r2SCAN+rVV10, with polar phonons by Feynman's polaron predicts that defect chalcopyrite mercury gallium selenide has an electron large-polaron effective mass of 0.151 m0 and an effective mass of the large hole polaron of 0.695 m0. r2SCAN+rVV10 predicts that cesium strontium fluoride (I4/mcm) has a net magnetization of 0.0 μB per atom. G0W0 with spin-orbit coupling predicts that KLiNb2O6 (R3) has a calculated VBM–CBM gap of 4.6 eV. r²SCAN predicts that Tb2MgPd (P4/mmm) has a volume of 24 Å^3/atom. r2SCAN+rVV10, from the Fermi surface predicts that Lu2Ni2I (P63/mmc) has a direction-averaged plasma frequency of 2.27 eV. r²SCAN predicts that YAu2 (I4/mmm) has a calculated VBM–CBM gap of 0.0 eV. r2SCAN, from the optical spectrum gives Pd2Ga3 (P-3m1) a Drude plasma frequency of 5.53 eV. r²SCAN predicts that A-type praseodymium sesquioxide (remark: without LO-TO splitting) has an ω_max(Γ) of 455 cm-1. Experiment gives Pr2O3 (P-3m1) a highest zone-centre phonon of 413 cm⁻¹ (single crystal, Raman spectroscopy). r²SCAN gives NaCuTe (P6_3/mmc) a high-frequency dielectric constant of 7.65. r2SCAN+rVV10 gives SrTa2Cl12 (I-42d) a volume of 31 Å^3/atom. r²SCAN gives Na6Te5 (R-3m) a calculated VBM–CBM gap of 0.2 eV. PBEsol with the coupling to phonons gives Hf3Nb4Ag (P4/mmm) a linear specific heat coefficient of 36.60 mJ/(mol K²).